Calculated properties

r2SCAN predicts that CaPoO$_3$ [Pnma, #62] has a total magnetic moment per atom of 0.00 μB per atom. PBEsol gives Pt/Co$_3$/Ag$_1$ (ε = −2.5%) a combined strain energy of the magnetic and cap layers of 2.00 J m⁻². HSE06 gives rhombohedral lead scandium tantalate a total magnetic moment per atom of 0.00 μB per atom. r2SCAN gives 2H-BaNiO3 [P63/mmc] a total magnetic moment per atom of 0.00 μB per atom. the study of a defect (r²SCAN, against HSE06's band edges, with one trapped carrier's self-interaction removed) gives a $\mathrm{K_{Ba}}$ center in Ba$_2$IrTaO$_6$ [Fm$\bar{3}$m, #225] a defect formation energy at mid-gap under the most favorable growth conditions of -0.76 eV. LDA gives cubic Laves phase LaRu$_2$ an average volume per atom of 17.9 Å³ per atom. Experimentally, LaRu2 (Fd-3m) has a volume of 19.49 Å³/atom (diffraction). r²SCAN+rVV10 gives LaZrGe [I4/mmm, #139] a crystallographic density D$_x$ of 6.51 g/cm^3, a cohesive energy (E$_{coh}$) of 5.51 eV/atom and a DOS at E$_F$ of 0.612 per eV per atom. PBE gives the Rh$_2$AlH$_2$ (001) surface [I4/mmm, #139] a γ$_{surf}$ of 1.22 J m⁻². r²SCAN gives GaAs, doped with 10^17.9 cm⁻³ Zn, grown at 800 °C with anion share 0.94 and 10^−1.5 bar of hydrogen, annealed at 425 °C a log10 p (cm^-3) of 17.83, a common logarithm of the compensating charge per cubic centimetre of 15.61, a decimal logarithm of the solubility in atoms per cubic centimetre of 20.33 and a supersaturation (μ − μ$_{sat}$) of -1.03 eV. PBE gives Y$_2$Rh [I4/mcm, #140] an average volume per atom of 24.8 Å³ per atom. LDA gives I/H-terminated Si(111) (I:H = 2:1, ε = −3%) a surface grafting energy of -0.467 eV per site. PBEsol predicts that GaN: the GaN(10−10) surface with 1 B and 2 O added, and 1 N removed, structure 075ab1 has an E − E$_{start}$ of -0.05 eV. r2SCAN predicts that beta-LiPb has a crystallographic density D$_x$ of 8.01 g/cm^3, an energy above the convex hull of competing phases of -27 meV atom⁻¹, a cohesive energy (E$_{coh}$) of 2.52 eV/atom and a DOS at E$_F$ of 0.32 per eV per atom. r2SCAN predicts that KScO$_2$ [R$\bar{3}$m, #166] has a total magnetic moment per atom of 0.00 μB per atom. r2SCAN predicts that Mg$_2$CuIn [P4/mmm, #123] has an average volume per atom of 18.8 Å³ per atom. r²SCAN+rVV10 predicts that LiNiIn$_2$ [Fm$\bar{3}$m, #225] has an average volume per atom of 15.8 Å³ per atom.